Computed values

A (110)-oriented surface of cubic Li2S (thickness t = 8.1 Å) was studied in PBE, where its electron affinity equals 1.8 eV.

Neutral H at an interstitial site (H_i) in Ga3 Li1 in R-3m (biaxially strained by -1.6% in the (111) plane, supercell of 36 atoms, gallium-rich) was studied in PET-OMat-S (machine-learned potential), where its defect formation enthalpy ΔHf equals 0.7 eV.

As1 O4 Sb1 in P21/m was studied in r²SCAN+D3(BJ), where its cell volume per atom equals 15 Å^3/atom. As measured, it has a volume of 14.65 Å³/atom (diffraction).

Within SevenNet-l3i5 (machine-learned potential), Cd1 Mg2 O4 Zn1 in P3m1 is found to have a polycrystalline shear modulus in the Voigt-Reuss-Hill approximation of 35.73 GPa, a VRH-averaged elastic modulus E of 96.62 GPa, an elastic tensor component C11 of 155.9 GPa, an elastic tensor component C12 of 84.24 GPa, an elastic tensor component C13 of 81.89 GPa and an elastic tensor component C33 of 173.9 GPa.

Within HSE06@PBE, a nanosheet of Hf1 Se6 Zr2 in R-3 (1-layer) is found to have an electron affinity of 4.6 eV.

Within r²SCAN0, the neutral Te self-interstitial (Te_i) in ordered Sb2Te2.5Se0.5 in P1 (30-atom host supercell) is found to have a theoretical widest DOS gap near the Fermi level EF of 0.980 eV and a theoretical electronic gap between occupied and empty levels of 0.980 eV.

Neutral Li at an interstitial site (Li_i) in ordered AlTe0.5Se0.5 in R3m (28-atom host supercell) was studied in r²SCAN+D3(BJ) (remark: doubtful: the moment doesn't fit the electron count, so bands are partly filled on this k-mesh), where its net spin magnetic moment per cell equals 0.705 Bohr magnetons and its largest on-site spin moment equals 0.011 Bohr magnetons.

A nanosheet of Cl2 Cu2 P2 W1 in Fmm2 (1-layer) was studied in PBE+D3(BJ), where its cleaving energy equals 0.4 J/m2.

Within GFN1-xTB (tight binding), a neutral Ti-on-Li antisite defect (Ti_Li) in spinel LiTi2S4 (28-atom host supercell) is found to have a density of states within about 0.4 eV of the Fermi energy of 1.285 states/eV per atom.

A nanosheet of In1 S1 Sb1 Te2 in R3m (1-layer) was studied in PBE+D3(BJ), where its avg. NN distance rNN equals 2.846 Å, its distance between the outermost atomic planes equals 6.831 Å and its unit-cell parameter a equals 4.144 Å.

Cd6Te5Se in P31m was studied in PBE, where its bulk modulus equals 37 GPa.

Within LDA, Al4 As1 P1 Sb2 in Cm (remark: doubtful: it includes the strain energy of another functional's geometry) is found to have a formation energy from the elements of -0.3 eV/atom.

Within r²SCAN0, a (100)-oriented surface of ordered Zr0.5Ti0.5O2 in Pmma (thickness t = 7.8 Å) is found to have a theoretical smallest valence-to-conduction band gap at the same k-point of 5.593 eV. Experiment gives bulk Zr0.5Ti0.5O2 (alloy, Pbcn) a band gap of 3.65 eV (diffuse reflectance at room temperature).

Si substituting for Al (Si_Al) (site 1 of 2) in ordered Ga0.2Al0.8P in Cm (1 out of 12) was studied in r2SCAN, where its substitution energy equals 2.1 eV.

A neutral O vacancy (V_O) (next to 1 Al and 1 Nb) in Al1 Nb1 O6 Pb2 in P4/mmm (supercell size: 30 atoms, reference: pure elements) was studied in PW91 (remark: doubtful: it includes the strain energy of another functional's geometry), where its defect formation enthalpy ΔHf equals 5.2 eV.

Se substituting for As (Se_As) in wurtzite AlAs (1 out of 18) was studied in LDA, where its theoretical widest DOS gap near the Fermi level EF equals 1.522 eV and its theoretical electronic gap between occupied and empty levels equals 0.000 eV. Experiment gives undoped AlAs (zinc blende, F-43m) a band gap of 2.15 eV (300 K, indirect).